Computed values

formula; space group; case; theory; remark; result; experimental value
Cs2LiInCl6; P-3m1, no. 164; uniaxially strained by -0.75% along [1-100]; DFT-HSE06; -; lowest optical phonon frequency at Γ (imaginary shown as negative) 29.97 cm⁻¹; -
HfVB2; Amm2, no. 38; -; DFT-PBEsol; without LO-TO splitting; highest-frequency Γ mode without LO–TO splitting 775 cm⁻¹; -
Pt2Cu2Al; I4/mmm, no. 139; -; PET-OMat-S (machine-learned potential); -; "arithmetic mean of the Voigt and Reuss shear moduli 61.16 GPa; polycrystalline Young's modulus (Hill) 164.1 GPa; elastic tensor component C11 283.0 GPa; elastic tensor component C12 100.6 GPa; elastic tensor component C13 155.9 GPa; elastic tensor component C33 180.1 GPa"; -
Ga7P5As2; R3m, no. 160; -; PET-MAD-S 1.6 (machine-learned potential); -; formation energy -0.49 eV atom⁻¹; -
Ga4BSb5; Imm2, no. 44; -; DFT-PBEsol; -; "arithmetic mean of the Voigt and Reuss shear moduli 36.21 GPa; polycrystalline Young's modulus (Hill) 89.90 GPa; ν_VRH 0.241; HV (empirical estimate) 5.468 GPa; speed of sound (longitudinal, polycrystalline) 4.307 km s⁻¹; transverse wave speed cT in a polycrystalline solid 2.515 km s⁻¹"; -
LiHfPtAl; F-43m, no. 216; lattice fixed to that of LiHfPtIn; WC; -; computed band gap 1.14 eV; -
MoPt3; Pmmn, no. 59; (100)-plane biaxial strain: +0.8%; PET-OMat-S (machine-learned potential); without LO-TO splitting; highest-frequency Γ mode without LO–TO splitting 187 cm⁻¹; -
Na2LiAlI4; I4/mmm, no. 139; -; HISS+SOC; -; lowest optical phonon frequency at Γ (imaginary shown as negative) -91.32 cm⁻¹; -
Co4Al3Ge; P4/mmm, no. 123; -; HISS; doubtful: the cells may be in different spin or electronic states, so their differences needn't come from the stated change; lowest optical phonon frequency at Γ (imaginary shown as negative) -417.3 cm⁻¹; -
CsCl-type MgLa; -; -; DFT-r2SCAN; without LO-TO splitting; highest-frequency Γ mode without LO–TO splitting 201 cm⁻¹; -
GaPSe4; P-42c, no. 112; -; rVV10; -; "elastic tensor component C13 11.22 GPa; elastic tensor component C33 23.53 GPa; elastic tensor component C44 9.74 GPa; ν_VRH 0.313"; -
Mg3BN3; P4/mmm, no. 123; (001)-plane biaxial strain: -3%; PET-MAD-S 1.6 (machine-learned potential); -; "Tr(κL)/3 at room temperature 23.15 W/mK; in-plane (⊥ c) lattice thermal conductivity at room temperature 27.59 W/mK; lattice thermal conductivity κL along c at room temperature 14.29 W/mK; mean phonon thermal conductivity κph at room temperature, excluding phonon-isotope scattering 24.08 W/mK"; -
ordered Sn0.2Ge0.8; R3m, no. 160; -; AM05; -; computed band gap 0.00 eV; -
Ti3Co2IrAl6; Cmmm, no. 65; -; PET-OMat-S (machine-learned potential); -; bulk elastic modulus 134 GPa; -
NbVN2; P3m1, no. 156; -; DFT-PBEsol; -; "direction-averaged resistivity scaling figure of merit (ρ0λ) 15.03 10⁻¹⁶ Ω m²; resistivity–mean free path product in the basal plane 14.61 10⁻¹⁶ Ω m²; (ρλ)_c 15.95 10⁻¹⁶ Ω m²; ν_VRH 0.422; speed of sound (longitudinal, polycrystalline) 6.976 km s⁻¹; transverse wave speed cT in a polycrystalline solid 2.568 km s⁻¹"; -
Nb2Co; I4/mcm, no. 140; (110) biaxial strain, ε∥ = +3%, ε⊥ = 0; PET-OMAD-S (machine-learned potential); -; lowest optical phonon frequency at Γ (imaginary shown as negative) 94.58 cm⁻¹; -
Ta2RhSi2; P4/mbm, no. 127; -; PET-OMat-S (machine-learned potential); doubtful: it relaxed to a cell whose proportions differ from the given one's by over 8%; lowest optical phonon frequency at Γ (imaginary shown as negative) 31.49 cm⁻¹; -
FeIrRhGe; F-43m, no. 216; -; HISS; "doubtful: the cells may be in different spin or electronic states, so their differences needn't come from the stated change; without LO-TO splitting"; highest-frequency Γ mode without LO–TO splitting 253 cm⁻¹; -
ordered Mg0.5Zn0.5Se0.75Te0.25; Cm, no. 8; -; PET-OMAD-S (machine-learned potential); without LO-TO splitting; highest-frequency Γ mode without LO–TO splitting 275 cm⁻¹; -
ScPtNiCu; Pmmm, no. 47; -; DFT-PBEsol; -; mean atomic volume 13.7 Å³/atom; -
La5YAu4Zn2; I4mm, no. 107; -; DFT-PBEsol; -; mean atomic volume 24.9 Å³/atom; -
GeF4; I-43m, no. 217; at p = 6 GPa; PBEsol0; -; computed smallest valence-to-conduction band gap at the same k-point 8.611 eV; -
FrAgHgS2; I-4m2, no. 119; -; DFT-HSE06; -; computed smallest valence-to-conduction band gap at the same k-point 1.199 eV; -
Hg2ZnSeTe2; Imm2, no. 44; uniaxially strained by -3.6% along [100]; DFT-HSE06; -; computed band gap 0.19 eV; -
BaAuSi; P-6m2; -; DFT-r2SCAN; -; computed band gap 0.00 eV; -
antiperovskite Sr3SnO; -; -; HSEsol; doubtful: the gap is so narrow that the bands may be crossed or inverted; computed band gap 0.13 eV; -
L21 YPd2Sn; -; -; LAK; -; computed band gap 0.00 eV; band gap = 0 eV (a metal, no gap)
PoSe2; P-1; -; r²SCAN+D3(BJ); -; "lattice parameter a 4.050 Å; lattice parameter b 4.488 Å; unit-cell parameter c 5.422 Å; mass density 6.930 g/cm³; mean nearest-neighbour (NN) spacing 2.585 Å; average distance between each Se atom and its closest neighbour 2.424 Å"; -
Nb5Pd; Cmmm, no. 65; -; DFT-HSE06; without LO-TO splitting; highest-frequency Γ mode without LO–TO splitting 239 cm⁻¹; -
rock-salt MgSe; Fm-3m; -; SOGGA11-X; -; computed smallest valence-to-conduction band gap at the same k-point 5.462 eV; MgSe (zincblende, F-43m): band gap = 4.0 eV
HfGeSi2O8; Immm; -; DFT-HSE06; -; computed band gap 4.48 eV; -
ordered AlP0.6Sb0.4; R3m, no. 160; -; DFT-PBEsol; -; lowest optical phonon frequency at Γ (imaginary shown as negative) 38.89 cm⁻¹; -